| Formula | Symmetry | Case | Functional | Remark | Result | experiment |
|---|---|---|---|---|---|---|
| ZnTe | F-43m | +4.5% shear strain between [110] and [001] | r²SCAN | - | low-frequency dielectric constant 11 | unstrained ZnTe (zincblende, F-43m): static permittivity 10.1 (single crystal, clamped) |
| cubic CaCd$_{2}$La intermetallic | Fm$\bar{3}$m, #225 | - | LDA | - | average volume per atom 27 Å^3/atom | - |
| V3Mo3Ge2 | R32 | - | HSE | - | near-Fermi-level density of states (DOS, window half-width ≈ 0.2 eV) 0.303 states/eV per atom | - |
| trigonal HfSi$_{5}$C$_{4}$Ge$_{2}$ | P3m1, #156 | - | LDA | - | near-Fermi-level density of states (DOS, window half-width ≈ 0.4 eV) 0.235 states/eV per atom | - |
| monoclinic ordered Mg$_{0.5}$Cd$_{0.5}$HOF | Pm, #6 | - | mTASK | - | m$_{e}$* 0.54 m_e | - |
| tetragonal cesium mercury telluride Cs$_{2}$HgTe$_{2}$ | I4/mmm, #139 | - | GGA-PBEsol | - | relative permittivity ε$_{r}$ (electronic contribution, averaged over directions) 3.803; absorption edge at α = 10 μm⁻¹ 2.863 eV; spectral reflectance at 589 nm 18.09 %; refractive index n (λ = 589 nm) 2.479; 589 nm extinction coefficient 0.035; refractive index n (λ = 193 nm) 1.331 | - |
| HfZr5Rh4Cu2 | I4mm | - | PET-MAD-S 1.6 (machine-learned potential) | - | transverse acoustic velocity v$_{T}$ in polycrystalline form 1.435 km s⁻¹; θ$_{D}$^el 186.7 K | - |
| rhombohedral SnMg$_{4}$Se$_{2}$Te$_{3}$ | R3m, #160 | - | GGA-PBEsol | - | softest optical mode frequency at q = 0 (negative if unstable) 46.83 cm⁻¹ | - |
| tetragonal cesium thallium bromide Cs$_{4}$TlBr$_{5}$ | I4, #79 | biaxially strained by +1% in the (001) plane | MACE-MPA-0 (machine-learned potential) | - | ΔE vs. the undeformed cell 0.708 meV/atom; mean in-plane normal stress in the tension-positive convention 0.229 GPa | - |
| R-niobium pentoxide | - | +2% strain along the [010] axis, no transverse cell relaxation | r²SCAN | - | softest optical mode frequency at q = 0 (negative if unstable) 122.1 cm⁻¹; relative permittivity ε$_{r}$ (electronic contribution, averaged over directions) 4.748; static refractive index n(0) averaged over directions 2.179 | unstrained Nb2O5 (B, C2/c): refractive index 2.64 (at 632.8 nm) |
| tetragonal strontium copper telluride SrCu$_{2}$Te$_{2}$ | I4/mmm, #139 | - | BLYP | - | E$_{form}$ -0.6 eV per atom | - |
| trigonal hafnium titanium sulfide HfTi$_{2}$S$_{6}$ | P$\bar{3}$1m, #162 | - | HSE06+D3(BJ) | - | computed smallest valence-to-conduction band gap at the same k-point 1.433 eV | - |
| rhombohedral B$_{2}$PSb | R3m, #160 | uniaxial [0001] strain of +1% | LDA | - | computed smallest valence-to-conduction band gap at the same k-point 1.183 eV | - |
| monoclinic ordered Al$_{0.4}$In$_{0.2}$Ga$_{0.4}$As | Cm, #8 | - | r²SCAN | - | softest optical mode frequency at q = 0 (negative if unstable) 57.07 cm⁻¹ | - |
| Au3Ag | Pmm2 | - | EAM (force field) | - | average volume per atom 17 Å^3/atom | - |
| trigonal Hf$_{3}$S$_{3}$SeTe$_{2}$ | P31m, #157 | - | vdW-DF3-opt2 | - | E$_{form}$ -1.4 eV per atom | - |
| tetragonal ZnPtSi$_{4}$N$_{4}$ | P4$_{2}$/mcm, #132 | - | HSE | without LO-TO splitting | highest Γ-point phonon frequency 1374 cm⁻¹ | - |
| monoclinic silver tin antimonide AgSn$_{2}$Sb$_{3}$ | Cc, #9 | - | GGA-PBEsol | - | D$_{calc}$ 5.881 g/cm^3; nearest-neighbor distance averaged over all atoms 2.725 Å; length of lattice vector a 7.874 Å; length of lattice vector b 13.70 Å; lattice constant c 7.886 Å; angle β between the conventional lattice vectors a and c 109.4 degrees | - |
| rhombohedral magnesium scandium aluminum oxide Mg$_{2}$Sc$_{3}$AlO$_{8}$ | R$\bar{3}$m, #166 | - | GGA-PBEsol | - | average volume per atom 11 Å^3/atom | - |
| half-Heusler CoTiAs | F$\bar{4}$3m, #216 | 16 GPa | LDA | - | computed VBM–CBM gap 1.5 eV | - |
| tetragonal potassium cadmium tin sulfide K$_{2}$CdSnS$_{4}$ | I$\bar{4}$, #82 | - | r2SCAN+D3(BJ)-ATM | - | relative permittivity ε$_{r}$ (electronic contribution, averaged over directions) 4.247; static refractive index n(0) averaged over directions 2.061; Δn (n$_{e}$ − n$_{o}$) -0.102 | - |
| orthorhombic scandium tin oxide Sc$_{2}$SnO$_{5}$ | Cmc2$_{1}$, #36 | - | r2SCAN+rVV10 | - | hole effective mass (harmonic mean over directions) 4.978 m_e | - |
| trigonal Fe$_{9}$AlZn$_{2}$ intermetallic | P$\bar{3}$m1, #164 | - | PBEsol+DMFT | - | largest lasting magnetic moment of any d shell in the paramagnetic regime 1.836 μB; max. instantaneous d moment 2.348 μB | - |
| trigonal indium gallium arsenide InGa$_{5}$As$_{6}$ | P31m, #157 | uniaxial [11$\bar{2}$0] strain of +3% | r²SCAN | - | softest optical mode frequency at q = 0 (negative if unstable) 55.70 cm⁻¹ | - |
| cubic cesium magnesium chloride | Pm$\bar{3}$m, #221 | in the unit cell of CsCdCl$_{3}$ | r²SCAN | - | nearest-neighbor distance averaged over all atoms 2.848 Å; mean distance between the magnesium site and the 6 closest atoms 2.630 Å | - |
| rhombohedral ordered CdS$_{0.2}$Se$_{0.4}$Te$_{0.4}$ | R3m, #160 | - | PET-OMat-S (machine-learned potential) | - | average volume per atom 25 Å^3/atom | - |
| hexagonal ZrZnCu intermetallic | P$\bar{6}$m2, #187 | in the unit cell of ZrAuCu | LDA | - | near-Fermi-level density of states (DOS, window half-width ≈ 0.2 eV) 0.566 states/eV per atom; mean Fermi speed 4.141 10⁵ m/s | - |
| tetragonal IrPdGeSi | P4mm, #99 | - | vdW-DF2 | doubtful: it includes the strain energy of another functional's geometry | E$_{form}$ 0.1 eV per atom | - |
| tetragonal ordered Sc$_{0.2}$Al$_{0.8}$N | I$\bar{4}$m2, #119 | uniaxial [100] strain of -1.5% | HSE | - | computed VBM–CBM gap 3.8 eV | Sc0.2Al0.8N (wurtzite, P63mc): band gap 5.4 eV (film, optical absorption) |
| tetragonal MnPt$_{2}$Ga intermetallic | P4/mmm, #123 | - | GGA-PBEsol | not the ground state | longitudinal sound speed in the polycrystalline material 4.652 km s⁻¹; transverse acoustic velocity v$_{T}$ in polycrystalline form 2.411 km s⁻¹; θ$_{D}$^el 330.5 K | - |
| trigonal ordered PbS$_{0.25}$Se$_{0.25}$Te$_{0.5}$ | P3m1, #156 | - | SevenNet-l3i5 (machine-learned potential) | - | E$_{form}$ -0.4 eV per atom | - |
| tetragonal tantalum tungsten silicide Ta$_{2}$WSi$_{2}$ | P4/mbm, #127 | - | r²SCAN | - | average volume per atom 15 Å^3/atom | - |